DFT results

- CoMoN2 in P6_3mc, No. 186: r²SCAN (remark: doubtful) volume per atom 10 Å³ per atom
- CsNaMoCl6 in P312, -2.4% biaxial strain in the (0001) plane: r2SCAN+rVV10 magnetization M 0.2 μB per atom
- Ca2CuO3 in Immm, +1% uniaxial strain along [001]: PET-MAD-S 1.6 (machine-learned potential) volume per atom 12 Å³ per atom [experimental value: unstrained Ca2CuO3 (Immm): volume = 12.56 Å³/atom (diffraction)]
- Ga3AlN4 in P-43m, -0.8% uniaxial strain along [001]: MACE-MPA-0 (machine-learned potential) volume per atom 11 Å³ per atom
- CaYTiPt2 in I-4m2, No. 119: r²SCAN formation energy from the elements -0.8 eV atom⁻¹
- K3Ta2BiO9 in P-3m1, No. 164: HSE06 formation energy from the elements -2.2 eV atom⁻¹
- yttria (Y2O3) in R-3c, No. 167: LDA volume per atom 14 Å³ per atom [experimental value: Y2O3 (Ia-3): volume = 15.07 Å³/atom (298 K, diffraction)]
- Hf2Te in I4/mmm: PBEsol (ρλ)_ab 12.25 10⁻¹⁶ Ω m², product of resistivity and electron mean free path along the c direction 10.82 10⁻¹⁶ Ω m²
- Zr3Co in Cmcm, No. 63, +2.25% shear strain between [010] and [001]: r²SCAN mean nearest-neighbor separation 2.578 Å, shortest Co–neighbor distance in the first coordination shell 2.562 Å, d_max from Co to its first coordination shell 2.617 Å
- Sr8RuIr3 in Pm-3m, No. 221, +1% uniaxial strain along [111]: HSE06 volume per atom 32 Å³ per atom
- ordered Zn2Sn0.5Si0.5O4 in I-4, No. 82: r²SCAN (remark: doubtful) direction-averaged hole mass m_h (harmonic mean) 3.010 m₀
- Pd3Si2 in P-3m1, No. 164: PBEsol volume per atom 15 Å³ per atom
- ordered Al0.5Ga0.5Sb0.25As0.75 in Pmm2, No. 25: TPSS average electron effective mass 0.14 m₀
- ordered In0.5Al0.5S in Ima2, No. 46: LDA direction-averaged hole mass m_h (harmonic mean) 0.459 m₀
- WAlO4 in C2/m, No. 12: HSE06 calculated electronic band gap 2.3 eV
- ordered CsCaP0.5As0.5 in P4mm, No. 99: r²SCAN mean electronic dielectric constant ε_∞ 5.345, n_∞ (orientational average) 2.312